Formula; Space group; Case; Functional; Remark; Result; measured
InAlO3; P63/mmc; -; GGA-PBEsol; -; "lattice parameter a 3.254 Å; lattice parameter c 11.90 Å; mass density 5.777 g/cm³; average nearest-neighbor distance 1.940 Å; shortest O–neighbor distance in the first coordination shell 1.879 Å; maximum first-shell bond length around oxygen 1.884 Å"; -
2H delafossite copper indium oxide; -; -; GGA-PBE; doubtful: the gap is so narrow that the bands may be inverted; hole effective mass m_h* harmonically averaged over directions 2.829 mₑ; -
rhombohedral ordered Ga0.2Sc0.6Al0.2N; R3m, no. 160; -; MACE-MPA-0 (machine-learned potential); -; formation enthalpy -1.40 eV/atom; -
tetragonal Sr2TiCoO6; P4/mmm, no. 123; uniaxial strain ∥ [001]: +3%; GGA-PBEsol; -; avg. transverse strain ε_T -0.746 %; -
orthorhombic ordered In0.5Ga0.5Te; I222, no. 23; biaxially strained by +2.4% in the (001) plane; GGA-PBEsol; -; "E_strain 5.745 meV/atom; mean in-plane normal stress in the tension-positive convention 1.383 GPa"; -
monoclinic Bi3V3N8; Pm, no. 6; -; GGA-PBE; -; compression modulus 44 GPa; -
orthorhombic K4AgCl5; Immm, no. 71; -; GGA-PBE; -; formation enthalpy -1.65 eV/atom; -
Zr2GeSiO8; I-4; +1% biaxial strain in the (100) plane; GGA-PBE; -; "hole effective mass m_h* harmonically averaged over directions 1.528 mₑ; E_strain 1.899 meV/atom; mean in-plane normal stress in the tension-positive convention 3.199 GPa"; -
hexagonal Zr4GeAlC2; P-6m2, no. 187; -; SevenNet-0 (machine-learned potential); -; elastic tensor component C44 51.04 GPa; -
trigonal PbGe15; P3m1, no. 156; -; PET-OMat-S (machine-learned potential); without LO-TO splitting; highest-frequency Γ mode without LO–TO splitting 269 cm-1; -
hexagonal FeTaS4; P-6m2, no. 187; biaxially strained by +4.5% in the (0001) plane; WC; -; total magnetic moment per atom 0.28 Bohr magnetons per atom; -
Fe7Pt; Im-3m; -; LAK; -; "N(E) within ~0.2 eV of E_F 0.529 states/eV per atom; spin polarization near the Fermi level -55.59 %; largest on-site spin moment 3.048 μB"; -
cubic LiCdPtSn; F-43m, no. 216; -; WC+SOC; -; "N(E) within ~0.2 eV of E_F 0.247 states/eV per atom; Fermi-surface average of v_F 9.863 10⁵ m/s"; -
Mn10Fe2InGa3; Pm; -; GGA-PBE; -; "lattice parameter a 4.682 Å; cell parameter along the b axis 4.624 Å; lattice parameter c 9.328 Å; conventional unit-cell parameter β 90.40 degrees"; -
trigonal CaZn2AsBi; P3m1, no. 156; -; GGA-PBEsol; -; "mass density 6.447 g/cm³; average nearest-neighbor distance 2.680 Å; lattice parameter a 4.321 Å; lattice parameter c 7.244 Å; average Zn-site bond length (first coordination sphere) 2.771 Å"; -
orthorhombic YSc2In2N5; Imm2, no. 44; biaxially strained by -2% in the (001) plane; r²SCAN; -; calculated bandgap energy 1.26 eV; -
tetragonal BaPbSn2O6; P4/mmm, no. 123; uniaxial strain ∥ [110]: -3%; GGA-PBE; -; avg. transverse strain ε_T 0.794 %; -
tetragonal ordered Rb0.5K0.5NbO3; P4/mmm, no. 123; uniaxial strain ∥ [001]: +1.6%; GGA-PBEsol; doubtful; hole effective mass m_h* harmonically averaged over directions 1.397 mₑ; -
tetragonal SBT; I4/mmm, no. 139; -; GGA-PBEsol; -; calculated direct gap E_g,dir 2.570 eV; SrBi2Ta2O9 (Cmc21): band gap 3.94 eV (photoconductivity)
monoclinic Sn3CdO4; C2/m, no. 12; -; SevenNet-0 (machine-learned potential); doubtful: it includes the strain energy of another functional's geometry; formation enthalpy -1.12 eV/atom; -
cubic trizirconium tetranitride; I-43d, no. 220; -; r²SCAN; -; calculated bandgap energy 1.89 eV; Zr3N4 (cubic (c-Zr3N4), I-43d): band gap 1.6 eV
NbVN2; P-6; +1.5% biaxial strain in the (0001) plane; r²SCAN; -; volume 10.0 A^3/atom; -
cubic NiCu3; Pm-3m, no. 221; -; LDA; -; volume 10.6 A^3/atom; -
monoclinic SnGeSi4O12; C2, no. 5; biaxially strained by -2.4% in the (001) plane; GGA-PBEsol; -; "maximum first-shell bond length around germanium 1.742 Å; lattice strain perpendicular to the (001) planes 0.918 %"; -
tetragonal TaVC2; P4/mmm, no. 123; -; GGA-PBE; -; min. optical phonon freq. at Γ (imag. as negative) 197.3 cm-1; -
CsCl-type MgAg; -; -; GGA-PBE; without LO-TO splitting; highest-frequency Γ mode without LO–TO splitting 195 cm-1; -
rhombohedral ScBi2GaO6; R3, no. 146; -; GGA-PBEsol; doubtful; hole effective mass m_h* harmonically averaged over directions 4.342 mₑ; -
InB7N8; Cmm2; at 4 GPa; rev-vdW-DF2; -; volume 9.1 A^3/atom; -
diamond-cubic germanium; -; -; GGA-PBE; -; compression modulus 57 GPa; bulk modulus 77 GPa (diamond structure, single crystal)
orthorhombic Ag3Cu3Sn2; Pmm2, no. 25; -; LDA; doubtful: the k-mesh, or the interpolation on it, may be too coarse; N(E) within ~0.2 eV of E_F 0.259 states/eV per atom; -
Sc3AlN4; Cmmm; +1.6% biaxial strain in the (001) plane; GGA-PBEsol; -; min. optical phonon freq. at Γ (imag. as negative) 150.4 cm-1; -
tetragonal TiCo2Al; P4/mmm, no. 123; -; GGA-PBEsol; -; total magnetic moment per atom 0.15 Bohr magnetons per atom; TiCo2Al (Fm-3m): saturation moment per atom 0.1875 μB (5 K, SQUID magnetometry)